First-principles data

hexagonal ScNiSn in P-62m, no. 189; r²SCAN; volume: 17.5 A^3/atom; vs measured: ScNiSn (Pnma): volume = 18.03 Å³/atom (diffraction)